Simulation summary

Cu2TiGa (Fm-3m)
functional: r²SCAN
calculated electronic band gap: 0.00 eV

BaAuBO3 (C2/m)
functional: r²SCAN
calculated electronic band gap: 1.39 eV

AlInP₂ (No. 1)
functional: r²SCANh
calculated electronic band gap: 2.58 eV
experiment: Al0.5In0.5P (alloy, F-43m): smallest direct gap 2.61 eV (film, 6e+17 carriers per cm³, p-type cladding layer in laser structure, photoreflectance)

La3SbO3F3 (R-3m)
functional: HSE06
calculated electronic band gap: 1.87 eV

hexagonal LaCl₃ (No. 176)
functional: r²SCAN0
calculated electronic band gap: 6.83 eV
experiment: band gap 7.0 eV

PbO (No. 63)
functional: HSE06
calculated electronic band gap: 2.70 eV
experiment: PbO (tetragonal alpha-PbO (litharge), P4/nmm): band gap 1.8 eV (single crystal, reflectivity)

ScKCs₂Cl₆ (No. 225)
functional: LDA
calculated electronic band gap: 4.02 eV

SbBr2F (Ama2)
functional: r²SCAN+D4
calculated electronic band gap: 3.63 eV

K₂Cl₂O₆ (No. 11)
functional: DD-r²SCANH
calculated electronic band gap: 7.95 eV

SrAg4Si2 (Cmmm)
functional: r²SCAN
calculated electronic band gap: 0.00 eV

Rb₂O (No. 136), start: HSE06
functional: GW (G0W0@HSE06)
calculated electronic band gap: 2.28 eV

AgIn3SnP4 (R3m)
functional: HSE06
calculated electronic band gap: 0.86 eV

Ni₂BaF₆ (No. 162)
functional: r²SCAN+rVV10
calculated electronic band gap: 3.30 eV

SnP₂S₆ (No. 146)
functional: HSE06
calculated electronic band gap: 2.15 eV
experiment: band gap 2.3 eV (layered rhombohedral R3, single crystal, UV-Vis-NIR transmission)

Cd₂Cs₄I₃Br₅ (No. 1)
functional: r²SCAN+rVV10
calculated electronic band gap: 3.74 eV

Fe₄CrSi₃ (No. 229)
functional: PBE
calculated electronic band gap: 0.09 eV